{"formula": "InGaSeS2", "sg": "Cc", "case": "(110) surface", "xc": "r2SCAN", "remark": "perhaps lowered by a distortion", "surface energy [J/m2]": 0.40}
{"formula": "Sc2VO4", "sg": "C2/m, No. 12", "xc": "r²SCAN+U", "net magnetic moment [μB/atom]": 0.00}
{"formula": "alpha-germanium selenide", "sg": "Pnma, No. 62", "xc": "ensemble Monte Carlo (on r²SCAN's valleys corrected by HSE06)", "fall of the electrons' velocity between the field of its maximum and twice that field [%]": 3, "maximum drift velocity of electrons [10⁷ cm/s]": 0.63, "field at which electrons reach 90% of their maximum velocity [kV/cm]": 26, "electron mobility along the field by Monte Carlo [cm²/(V s)]": 360, "mean energy of electrons at 20 kV/cm [eV]": 0.072, "mean velocity of electrons over their first 50 nm at 20 kV/cm [10⁷ cm/s]": 0.48}
{"formula": "BaSi6ON8", "sg": "Imm2", "xc": "Boltzmann equation in the hybrid HSE06", "share of the lattice thermal conductivity that is tunnelling between modes at 300 K by the Boltzmann equation in HSE06 [%]": 2.20, "mean width of the phonons, as a share of their frequency, in HSE06 at 300 K [%]": 0.7, "mean lattice thermal conductivity in HSE06 at 300 K [W/(m K)]": 14.93}
{"formula": "Ag3PSe4", "sg": "Pmn21", "xc": "HSE06", "calculated band gap [eV]": 1.42}
{"formula": "MgCdTeSe", "sg": "R3m, No. 160", "xc": "r²SCAN+rVV10", "lattice thermal conductivity in its best direction at 300 K by the Boltzmann equation in r2SCAN [W/(m K)]": 7.05}
{"formula": "Sr3Zr2O7", "sg": "Cmcm, No. 63", "xc": "MPB, on r²SCAN with the gap of HSE06", "shortest wavelength at which a waveguide's dispersion is anomalous [nm]": 612}
{"formula": "SrNiIn4", "sg": "Cmcm, No. 63", "case": "(100) facet, spin-unpolarized", "xc": "r2SCAN", "work function [eV]": 3.81}
{"formula": "Ni7GaAs2", "sg": "I4/mmm, No. 139", "case": "(001) facet", "xc": "PET-MAD", "adsorption energy of whole H2 by a learned potential, which relaxed the structures [eV]": -0.62}
{"formula": "calcium ferrite (CaFe2O4)", "case": "(100) facet", "xc": "r2SCAN", "surface energy [J/m2]": 1.23}
{"formula": "GaRuO4", "sg": "P21/c, No. 14", "xc": "r2SCAN", "largest atomic moment [μB]": 1.40, "magnetisation [T]": 0.00, "lead of parallel spins over the best other order [meV per magnetic atom]": -157}
{"formula": "FeNbTe3", "sg": "P21/m, No. 11", "xc": "Boltzmann equation in r²SCAN+rVV10", "remark": "without scattering by spins", "ratio of the lattice thermal conductivity in r2SCAN with dispersion forces at 300 K in the best direction to that in the worst": 7.2, "lattice thermal conductivity in its worst direction at 300 K by the Boltzmann equation in r2SCAN [W/(m K)]": 1.03, "mean lattice thermal conductivity at 300 K by the Boltzmann equation in r2SCAN [W/(m K)]": 4.32}
{"formula": "Y2TeS2", "sg": "Immm", "xc": "Boltzmann equation in r²SCAN+rVV10", "share of the lattice thermal conductivity that is tunnelling between modes at 300 K by the Boltzmann equation in r2SCAN [%]": 2.45, "ratio of the best direction's lattice thermal conductivity to the worst's at 300 K by the Boltzmann equation in r2SCAN": 1.65, "lattice thermal conductivity in its worst direction at 300 K by the Boltzmann equation in r2SCAN [W/(m K)]": 3.31, "mean width of the phonons, as a share of their frequency, at 300 K by the Boltzmann equation in r2SCAN [%]": 5.67, "mean lattice thermal conductivity at 300 K by the Boltzmann equation in r2SCAN [W/(m K)]": 4.67}
{"formula": "PTeSe3", "sg": "R3m", "xc": "r²SCAN+rVV10", "net magnetic moment [μB/atom]": 0.00}
{"formula": "La3ZnO", "sg": "Imma, No. 74", "xc": "r²SCAN+rVV10", "volume [Å³/atom]": 24.9}
{"formula": "Na2InBi5", "sg": "I4/mmm", "xc": "r²SCAN, for the best-conducting or the mean polarisation", "energy of the lowest plasmon for the best-conducting or the mean polarisation [eV]": 12.99}
{"formula": "Zr3FeN", "sg": "Cmcm, No. 63", "xc": "r2SCAN", "formation energy [eV/atom]": -0.84}
{"formula": "Ba4LaO(BO3)3", "sg": "Cm, No. 8", "case": "(130) facet", "xc": "r2SCAN", "surface energy [J/m2]": 0.71}
{"formula": "lithium metathiogermanate", "sg": "Cmc21, No. 36", "case": "(310) facet", "xc": "r2SCAN", "surface energy [J/m2]": 0.41}
{"formula": "Sr2Pd2Sn", "sg": "Fdd2, No. 43", "xc": "r2SCAN", "volume [Å³/atom]": 25.9}
{"formula": "NbNiAs2", "sg": "Pnma, No. 62", "xc": "Meep, on r²SCAN", "contrast of the mask's dense lines [%]": 92.7, "mask's difference in best focus between two pitches [nm]": 8.5}
{"formula": "Ti6ON2", "sg": "Pnnm, No. 58", "xc": "r2SCAN", "formation energy [eV/atom]": -1.62}
{"formula": "LaCoGeN", "sg": "P4/nmm, No. 129", "xc": "r2SCAN", "resistivity at 300 K of a square wire 8 nm wide in r2SCAN, with any correction for spin-orbit coupling [μΩ cm]": 74.3, "Drude lifetime of the electrons at 300 K in r2SCAN, with any correction for spin-orbit coupling [fs]": 11.4, "phonon-limited resistivity at 77 K by Ziman's formula in r2SCAN, with any correction for spin-orbit coupling [μΩ cm]": 5.87, "plasma energy in r2SCAN, with any correction for spin-orbit coupling [eV]": 2.99, "rise of the phonon-limited resistivity with temperature at 300 K in r2SCAN, with any correction for spin-orbit coupling [% per K]": 0.386, "ratio of the highest to the lowest resistivity by direction in r2SCAN, with any correction for spin-orbit coupling": 1.17}
{"formula": "MgBe2Se3", "sg": "Cc, No. 9", "xc": "HSE06", "lattice thermal conductivity in its best direction at 300 K by the Boltzmann equation in HSE06 [W/(m K)]": 20.38}
{"formula": "NaMn2Cl6", "sg": "C2/m, No. 12", "xc": "r2SCAN", "shear modulus [GPa]": 12, "Young's modulus [GPa]": 31}
{"formula": "lautite (CuAsS)", "sg": "Pnma, No. 62", "xc": "r²SCAN+rVV10", "volume [Å³/atom]": 19.0, "experimental value": "volume 19.35 Å³/atom (298 K, diffraction)"}
{"formula": "Cr3Si-type Mo3Al", "case": "start: PBEsol", "xc": "G0W0@PBEsol", "lifetime of electrons at 2 eV by G0W0 from PBEsol [fs]": 9.9, "inelastic mean free path of electrons at 2 eV by G0W0 from PBEsol [nm]": 3.7, "lifetime of holes at 2 eV by G0W0 from PBEsol [fs]": 10.2, "inelastic mean free path of holes at 2 eV by G0W0 from PBEsol [nm]": 3.1, "inelastic mean free path of electrons at 5 eV by G0W0 from PBEsol [nm]": 1.1}
{"formula": "Cu2AlBS4", "sg": "I-4, No. 82", "xc": "r²SCAN+rVV10", "formation energy [eV/atom]": -0.70}
{"formula": "Ba3Sr4O7", "sg": "Immm, No. 71", "case": "(010) facet", "xc": "r2SCAN", "surface energy [J/m2]": 0.50}
{"formula": "wolframite-type manganese molybdate", "xc": "Boltzmann equation in r²SCAN+U", "remark": "without scattering by spins", "ratio of the best direction's lattice thermal conductivity to the worst's at 300 K by the Boltzmann equation in r2SCAN+U": 2.62, "lattice thermal conductivity in its worst direction at 300 K by the Boltzmann equation in r2SCAN+U [W/(m K)]": 2.73, "mean lattice thermal conductivity at 300 K by the Boltzmann equation in r2SCAN+U [W/(m K)]": 4.76, "mean lattice thermal conductivity in r2SCAN+U at 300 K in grains of 50 nm [W/(m K)]": 3.5}
{"formula": "Ba3PtSb2", "sg": "Pnma, No. 62", "xc": "r2SCAN", "formation energy [eV/atom]": -1.19}
{"formula": "beta-chromium arsenate", "xc": "r²SCAN+U", "density [g/cm³]": 4.70, "energy above competing phases [meV/atom]": 19}